Computed values

PET-OMat-S (machine-learned potential) predicts that Co2Ni2GeSi3 (space group Pm) has an energy of formation of -0.4 eV/atom.
DFT-r2SCAN gives Ti2CSn MAX phase (space group P63/mmc) a lattice constant a of 3.170 Å, a lattice constant c of 13.71 Å, a density of 6.304 g/cm³, a mean distance to the nearest neighbour of 2.344 Å, a shortest distance from Ti to its first shell of neighbours of 2.142 Å and a longest distance from Ti to its first shell of neighbours of 2.142 Å. Measurements on it find a = 3.16, c = 13.68 Å and a density of 6.36 g/cm³ (211 MAX phase, theoretical density from lattice parameters).
DFT-HSE06 gives CsPbClI2 (space group Pmmm) (under 2 GPa) a calculated smallest direct gap of 3.111 eV.
DFT-PBEsol predicts that GaAlAs2 (space group P3m1) has a bulk modulus of 71 GPa.
revPBE gives TaNbVN3 (space group P3m1) (remark: doubtful) a density of states within about 0.2 eV of the Fermi level of 0.109 states/eV per atom.
GFN1-xTB (tight binding) predicts that an atomically thin sheet of molybdenum(IV) selenide (biaxial in-plane strain ε = +3%) has an energy relative to the unstrained cell of 17.31 meV/atom and a mean in-plane stress, positive in tension of 2.586 N/m.
DFT-r2SCAN predicts that LaAlTa2O8 (space group C2) (+2% biaxial strain in the (100) plane, other dimensions held) has a mean electron mass of 1.11 m_e.
SCAN gives TiSnS2Se2 (space group C2/m) (+1% [010] uniaxial strain) a density of states within about 0.2 eV of the Fermi level of 0.220 states/eV per atom.
MACE-MPA-0 (machine-learned potential) predicts that SrRuO3 (space group I4/mcm) has a volume of 13 Å³/atom. In the lab, SrRuO3 (Pnma) shows a volume of 12.08 Å³/atom (diffraction).
DFT-PBE gives ScBi2AlO6 (space group R3) a mean electron mass of 0.56 m_e.
DFT-PBE gives MnCo4Ni3 (space group P-4m2) (ε = +2% along [001], all other strain components zero) a density of states within about 0.2 eV of the Fermi level of 1.053 states/eV per atom, a spin polarisation near the Fermi level of -57.17 %, a largest spin moment on one atom of 3.057 μB, an energy relative to the unstrained cell of 3.035 meV/atom and a uniaxial stress, positive in tension of 5.172 GPa.
GFN1-xTB (tight binding) gives ScGa3O6 (space group Cm) (+1% biaxial strain in the (001) plane) a volume of 11 Å³/atom.